First-principles data

Experiment gives C14H10Br2 (P21/c) at ambient pressure a volume of 11.83 Å³/atom (293 K, diffraction).
Q: What does rVV10 give for C14H10Br2 (space group P21/c) (at 1.5 GPa)?
A: The cell volume per atom is 10 Å^3/atom.

Q: What does PBEsol give for Cd$_{3}$Mg$_{3}$S$_{2}$Te$_{4}$ (space group P3m1, #156)?
A: The elastic stiffness constant C$_{13}$ is 30.94 GPa, the elastic stiffness constant C$_{33}$ is 68.29 GPa, the elastic stiffness constant C$_{44}$ is 11.31 GPa, the polycrystalline Poisson's ratio ν (Hill average) is 0.360, the aggregate compressional wave velocity V$_{P}$ is 3.661 km s⁻¹ and the polycrystalline transverse sound velocity is 1.711 km s⁻¹.

Task: estimate the HSE06 result for Rb3TaTe4 (space group I-43m) (+2.4% biaxial strain in the (001) plane).
Answer: effective mass of electrons 0.81 m₀

Q: What does LDA give for the Fe-Co-Pd-Ni compound Fe$_{2}$Co$_{3}$PdNi$_{2}$ (space group Cmmm, #65)?
A: The bulk modulus is 249 GPa.

Q: What does Stillinger-Weber (force field) give for Cd$_{6}$ZnS$_{3}$Te$_{4}$ (space group R3m, #160)?
A: The elastic stiffness constant C$_{44}$ is 23.81 GPa, the polycrystalline Poisson's ratio ν (Hill average) is 0.283, the aggregate compressional wave velocity V$_{P}$ is 3.866 km s⁻¹, the polycrystalline transverse sound velocity is 2.128 km s⁻¹ and the elastic-constant Debye temperature T$_{D}$ is 229.8 K.

Q: What does PET-OMat-S (machine-learned potential) give for RhPtNiGa (space group F-43m)?
A: The Voigt–Reuss–Hill shear modulus is 34.37 GPa, the E$_{Hill}$ is 97.40 GPa, the elastic stiffness constant C$_{11}$ is 197.1 GPa, the elastic stiffness constant C$_{12}$ is 194.9 GPa, the elastic stiffness constant C$_{44}$ is 109.4 GPa and the polycrystalline Poisson's ratio ν (Hill average) is 0.417.

When MoO3 (Pnma) is measured, the band gap is 3.0 eV (orthorhombic layered).
Task: estimate the vdW-DF-C09 result for α-MoO$_{3}$.
Answer: calculated band gap 1.8 eV

Q: What does PBEsol give for lutetium copper oxide (LuCuO$_{2}$) (space group R$\bar{3}$m, #166) (remark: without LO-TO splitting)?
A: The highest Γ-point phonon frequency is 684 1/cm.

Task: estimate the r2SCAN+D3(BJ) result for CuOI (space group Pna2$_{1}$, #33).
Answer: E$_{form}$ -0.4 eV atom⁻¹

Task: estimate the SevenNet-l3i5 (machine-learned potential) result for potassium indium iodide (KInI$_{3}$) (space group R$\bar{3}$, #148).
Answer: Voigt–Reuss–Hill shear modulus 3.55 GPa, E$_{Hill}$ 9.33 GPa, elastic stiffness constant C$_{11}$ 12.23 GPa, elastic stiffness constant C$_{12}$ 5.69 GPa, elastic stiffness constant C$_{13}$ 6.86 GPa and elastic stiffness constant C$_{33}$ 11.96 GPa

Task: estimate the PBEsol result for Y$_{2}$Co$_{4}$Si$_{3}$P (space group P4mm, #99) (uniaxial [110] strain of -1%).
Answer: near-Fermi-level density of states (DOS, window half-width ≈ 0.2 eV) 0.624 states/eV per atom, degree of spin polarisation around E$_{F}$ 13.39 %, largest local spin magnetic moment μ$_{spin}$ 0.260 μB, E$_{strained}$ − E$_{unstrained}$ 0.971 meV/atom and uniaxial normal stress (compression negative) -2.282 GPa

Task: estimate the EV93 result for gallium aluminum phosphide (GaAl$_{2}$P$_{3}$) (space group Cc, #9) (uniaxial [100] strain of -2%).
Answer: effective mass of electrons 0.40 m₀

Task: estimate the SCAN0 result for GdSbSO$_{2}$ (space group Cm, #8).
Answer: total magnetic moment per atom 1.4 μB per atom

Q: What does SevenNet-0 (machine-learned potential) give for ordered CdS$_{0.25}$Te$_{0.75}$ (space group P3m1, #156)?
A: The cell volume per atom is 34 Å^3/atom.

Task: estimate the HSE06 result for lead zirconium tin oxide (Pb$_{2}$ZrSnO$_{6}$) (space group Pmm2, #25) (-1% equibiaxial strain in (001)).
Answer: d$_{max}$ from Sn to its first coordination shell 2.107 angstrom and ε$_{⊥}$ (normal to the (001) plane) 0.835 %

Task: estimate the MACE-MPA-0 (machine-learned potential) result for LuBiSi$_{2}$O$_{7}$ (space group C2, #5) (remark: without LO-TO splitting).
Answer: highest Γ-point phonon frequency 1024 1/cm

Task: estimate the PET-OMAD-S (machine-learned potential) result for ScHfBi (space group I4/mmm).
Answer: elastic stiffness constant C$_{44}$ 28.18 GPa, polycrystalline Poisson's ratio ν (Hill average) 0.310, aggregate compressional wave velocity V$_{P}$ 3.510 km s⁻¹, polycrystalline transverse sound velocity 1.841 km s⁻¹ and elastic-constant Debye temperature T$_{D}$ 214.9 K

Q: What does r2SCAN give for InSc3N4 (space group Imm2) (on the lattice of GaSc3N4)?
A: The effective mass of electrons is 0.61 m₀.

Q: What does HSE06 give for magnesium copper indium telluride (MgCuInTe$_{3}$) (space group Cm, #8)?
A: The calculated band gap is 1.4 eV.

Q: What does GAM give for B4NP2As (space group Pm)?
A: The effective mass of electrons is 0.52 m₀.

Task: estimate the MVS result for the Gd-Pd-Sn compound GdPdSn (space group P$\bar{6}$2m, #189) (in the GdPdAl lattice).
Answer: total magnetic moment per atom 2.4 μB per atom

Task: estimate the HSE06+D3(BJ) result for Bi7SbSe12 (space group Pm) (on the lattice of Bi7SbS12).
Answer: calculated direct band gap 1.290 eV

Q: What does rSCAN give for Ca$_{2}$AuO$_{2}$Cl (space group R$\bar{3}$m, #166) (-2% equibiaxial strain in (0001))?
A: The cell volume per atom is 18 Å^3/atom.

Q: What does r2SCAN give for calcium iron iridium germanide (CaFeIrGe$_{2}$) (space group I$\bar{4}$m2, #119)?
A: The near-Fermi-level density of states (DOS, window half-width ≈ 0.2 eV) is 0.528 states/eV per atom, the degree of spin polarisation around E$_{F}$ is -9.87 % and the largest local spin magnetic moment μ$_{spin}$ is 2.790 μB.

Q: What does PBEsol give for the Ni-Zn-Ga compound Ni$_{3}$Zn$_{3}$Ga$_{2}$ (space group Pmmm, #47)?
A: The bulk modulus is 148 GPa.

Task: estimate the MS-B86bl result for α-PbO2-type GeO$_{2}$ (biaxially strained by -3% in the (010) plane, cell otherwise fixed).
Answer: E$_{strained}$ − E$_{unstrained}$ 35.51 meV/atom and mean in-plane stress (negative in compression) -18.28 GPa

Q: What does r2SCAN give for vanadium selenide (VSe) (space group P6$_{3}$/mmc, #194) (+1.2% equibiaxial strain in (10$\bar{1}$0)) (remark: not the ground state)?
A: The total magnetic moment per atom is 1.5 μB per atom.

Q: What does MACE-MPA-0 (machine-learned potential) give for InB4PSb4 (space group I-4)?
A: The bulk modulus is 93 GPa.

Q: What does LDA give for the Nb-Ru-In compound Nb$_{3}$Ru$_{4}$In (space group R$\bar{3}$m, #166) (+1.5% equibiaxial strain in (0001))?
A: The near-Fermi-level density of states (DOS, window half-width ≈ 0.2 eV) is 1.123 states/eV per atom.

Q: What does PBEsol give for the W-Ni compound WNi$_{8}$ (space group I4/mmm, #139) (uniaxial [100] strain of +1.2%)?
A: The cell volume per atom is 11 Å^3/atom.

Q: What does r2SCAN give for the Pt-Pd compound Pt$_{5}$Pd (space group P4/mmm, #123)?
A: The bulk modulus is 257 GPa.

Task: estimate the optB88-vdW result for ordered TiS$_{1.5}$Te$_{0.5}$ (space group P3m1, #156) (under 6 GPa pressure).
Answer: calculated band gap 0.0 eV